First-principles data

Q: What does r2SCAN+D4 give for cubic BePr3PSe4 (space group P-43m) (at p = 2 GPa)?
A: The electronic density of states at the Fermi level N(E<sub>F</sub>) is 2.509 states/eV per atom, the spin polarization near the Fermi level is 99.77 % and the largest atomic spin magnetic moment is 1.910 μ_B.

Q: What does DFT (PBE) give for monoclinic Al<sub>5</sub>Co<sub>2</sub>Ir<sub>3</sub> (space group C2/m)?
A: The theoretical E<sub>g</sub> is 0.0 eV.

Task: estimate the rSCAN result for trigonal IMg<sub>2</sub>P (space group P3m1).
Answer: formation enthalpy -0.8 eV per atom

Q: What does PBE+D3(BJ) give for trigonal ordered In<sub>0.5</sub>Ga<sub>0.5</sub>S (space group P-3m1) (+1.5% biaxial strain in the (0001) plane, other dimensions held)?
A: The lowest zone-center optical phonon frequency (negative if imaginary) is 17.08 cm⁻¹.

Q: What does PBE+D3 give for a sheet of SiPH6F?
A: The electron band mass is 0.46 m_0.

Task: estimate the LDA+U result for orthorhombic MoO<sub>9</sub>W<sub>2</sub> (space group Cmmm) (remark: doubtful).
Answer: direction-averaged hole mass m<sub>h</sub> (harmonic mean) 1.722 m_0

Task: estimate the r2SCAN meta-GGA result for monoclinic N<sub>2</sub>OSiZr (space group Cc).
Answer: theoretical smallest direct gap 3.815 eV

Q: What does PBE+U give for Ba2NiMoO6 (space group Fm-3m) (on the lattice of Sr2NiMoO6)?
A: The theoretical E<sub>g</sub> is 1.9 eV.

Task: estimate the r2SCAN+D3(BJ) result for trigonal ordered GaSe<sub>0.75</sub>S<sub>0.25</sub> (space group P3m1) (+2.4% shear strain between [11-20] and [0001]).
Answer: electron band mass 0.20 m_0

Task: estimate the HSE06@PBE result for zinc-blende Si<sub>0.5</sub>Ge<sub>0.5</sub>.
Answer: theoretical smallest direct gap 2.770 eV

Task: estimate the DFT (PBE) result for cubic Mn<sub>2</sub>O<sub>7</sub>Ta<sub>2</sub> (space group Fd-3m) (remark: not the ground state).
Answer: volume per atom 13 Å3/atom

Q: What does DFT (PBEsol) give for rhombohedral BiFe<sub>2</sub>LaO<sub>6</sub> (space group R32) (at 7.5 GPa)?
A: The volume per atom is 11 Å3/atom.

Q: What does r2SCAN meta-GGA give for cubic CuLi<sub>2</sub>Sb (space group F-43m)?
A: The theoretical E<sub>g</sub> is 0.8 eV.

Q: What does PW91 give for tetragonal Fe<sub>3</sub>MgSe<sub>4</sub> (space group P-4m2) (spins ferromagnetic)?
A: The density of states N(E) averaged over approximately E<sub>F</sub> ± 0.4 eV is 0.820 states/eV per atom, the spin polarization near the Fermi level is -35.28 % and the largest atomic spin magnetic moment is 2.971 μ_B.

Task: estimate the DFT-LDA result for tetragonal As<sub>2</sub>CoMnSr (space group I-4m2) (+1.6% biaxial strain in the (001) plane, other dimensions held).
Answer: density of states N(E) averaged over approximately E<sub>F</sub> ± 0.2 eV 0.777 states/eV per atom, spin polarization near the Fermi level -35.01 % and largest atomic spin magnetic moment 1.342 μ_B

Task: estimate the DFT (PBEsol) result for trigonal AsB<sub>3</sub>N<sub>2</sub> (space group P3m1) (on the lattice of B3N2P).
Answer: average nearest-neighbor distance ⟨d<sub>NN</sub>⟩ 1.596 Å and average distance from the As site to its 4 nearest neighbors 1.915 Å

Task: estimate the DFT (PBE) result for alpha-aluminum orthophosphate (at 10 GPa).
Answer: electron band mass 0.47 m_0

Task: estimate the r2SCAN+D3(BJ) result for monoclinic GeO<sub>8</sub>SiSn<sub>2</sub> (space group P2/m) (-2% biaxial strain in the (001) plane).
Answer: volume per atom 10 Å3/atom

Task: estimate the GW (G₀W₀@PBEsol) result for rhombohedral potassium niobium oxide.
Answer: theoretical smallest direct gap 5.115 eV

Q: What does PBEsol+D3(BJ) give for a two-dimensional (2D) nanosheet of tin(IV) sulfide (+4.5% biaxial strain in its plane)?
A: The electron band mass is 0.38 m_0.

Q: What does RPBE give for trigonal ordered In<sub>0.5</sub>Sc<sub>0.5</sub>N (space group P3m1) (at 9 GPa)?
A: The volume per atom is 14 Å3/atom.

Task: estimate the MS2 result for rhombohedral Ga<sub>4</sub>NPSb<sub>2</sub> (space group R3m).
Answer: density of states N(E) averaged over approximately E<sub>F</sub> ± 0.2 eV 0.153 states/eV per atom

Task: estimate the r2SCAN meta-GGA result for orthorhombic CdPbSSe (space group Pmm2).
Answer: formation enthalpy -0.6 eV per atom

Task: estimate the r2SCAN meta-GGA result for A15 trivanadium silicide (+1.5% biaxial strain in the (001) plane).
Answer: volume per atom 13 Å3/atom
Experiment gives unstrained V3Si (Pm-3n) a volume of 13.30 Å³/atom (diffraction).

Q: What does DFT (PBEsol) give for HfTiWSi6 (space group P2)?
A: The volume per atom is 14 Å3/atom.

Task: estimate the HSE06 hybrid DFT result for Te (space group Pm-3m) (started as R-3m).
Answer: theoretical E<sub>g</sub> 0.0 eV
In the lab, Te (P3121) shows a band gap of 0.33 eV (0 K).

Task: estimate the DFT (PBE) result for monoclinic O<sub>8</sub>P<sub>2</sub>Zn<sub>3</sub> (space group C2/c) (-1.2% uniaxial strain along [001]).
Answer: electron band mass 0.44 m_0

Task: estimate the PBEsol+D3 result for CsCl-type caesium bromide (at 2 GPa).
Answer: volume per atom 34 Å3/atom

Q: What does vdW-DF-cx give for YSc6InN8 (space group Cmmm) (+4.5% biaxial strain in the (001) plane) (remark: doubtful: the gap is so narrow that the bands may be inverted)?
A: The direction-averaged hole mass m<sub>h</sub> (harmonic mean) is 0.358 m_0.

Task: estimate the DFT (PBE) result for tetragonal IrO<sub>6</sub>Sr<sub>2</sub>Ti (space group P4/mbm).
Answer: theoretical density 6.877 g/cc, average nearest-neighbor distance ⟨d<sub>NN</sub>⟩ 2.095 Å, lattice parameter along the a axis 5.573 Å and lattice parameter c 7.949 Å

Task: estimate the r2SCAN meta-GGA result for monoclinic ordered W<sub>0.8</sub>Mo<sub>0.2</sub>N (space group Cm) (at 12 GPa).
Answer: maximum first-shell bond length around tungsten 2.187 Å and change in cell volume -2.903 %

Task: estimate the MACE-MPA-0 (machine-learned potential) result for a sheet of AsSbSeTe2.
Answer: formation enthalpy -0.1 eV per atom